Calculated properties

Within r2SCAN meta-GGA, Hf$_{3}$YSb$_{2}$ (P4/nmm, No. 129) is found to have a volume per atom of 24 Å³ per atom.
YK$_{3}$H$_{6}$ (P2$_{1}$/c, No. 14) was studied in r2SCAN meta-GGA, where its mass density equals 1.76 g/cm3, its E$_{hull}$ (compound itself excluded from the hull) equals 99 meV atom⁻¹ and its E$_{coh}$ per atom equals 2.43 eV per atom.
La$_{4}$Ca$_{7}$Ge$_{6}$ (C2/m, No. 12) was studied in r2SCAN meta-GGA, where its volume per atom equals 29 Å³ per atom.
LaMnO3 (Pnma) was studied in HSE06 hybrid DFT, where its heat of formation equals -2.8 eV per atom. When it is measured, the formation enthalpy is -1425 kJ/mol (298.15 K, experimental standard enthalpy).
Within r2SCAN meta-GGA, MoVCuS$_{4}$ (P2$_{1}$/c, No. 14) is found to have a total magnetic moment per atom of 0.0 Bohr magnetons per atom.
PaHoO$_{4}$ (I4$_{1}$/amd, No. 141) was studied in HSE06 hybrid DFT, where its heat of formation equals -3.9 eV per atom.
Within r2SCAN meta-GGA, In$_{8}$Ag$_{2}$Sb$_{4}$As$_{3}$Te$_{3}$ (C2, No. 5) is found to have a shear modulus of elasticity of 17 GPa and a Young's modulus of elasticity of 46 GPa.
Within r2SCAN meta-GGA, Zr2TiGeO8 (I-4) is found to have a calculated bandgap of 3.6 eV.
Within r2SCAN meta-GGA, Pd5Be4P (P4/mmm) is found to have a volume per atom of 13 Å³ per atom.
Ni3Al4O9 (C2/m) was studied in r2SCAN meta-GGA, where its heat of formation equals -2.5 eV per atom.
Within r2SCAN+rVV10, Bi$_{3}$In$_{4}$Te (P4mm, No. 99) is found to have a heat of formation of -0.1 eV per atom.
Within r2SCANh, ZrInCuS$_{3}$ (Cmcm, No. 63) is found to have a volume per atom of 21 Å³ per atom.
CsBaTa3Ru8In2Sn5 (Pmm2) was studied in r2SCAN+rVV10, where its volume per atom equals 23 Å³ per atom.
Within r2SCAN meta-GGA, SnMgCs$_{2}$ (Cmcm, No. 63) is found to have a volume per atom of 46 Å³ per atom.
Within HSE06 hybrid DFT, Er$_{3}$TbBr$_{6}$ (P2/m, No. 10) (remark: 4f levels left out) is found to have a calculated E$_{g}$^dir of 1.28 eV.
Within r2SCAN+rVV10, O4 Os1 Rb1 (Pbcn, orthorhombic) is found to have a calculated E$_{g}$^dir of 0.51 eV.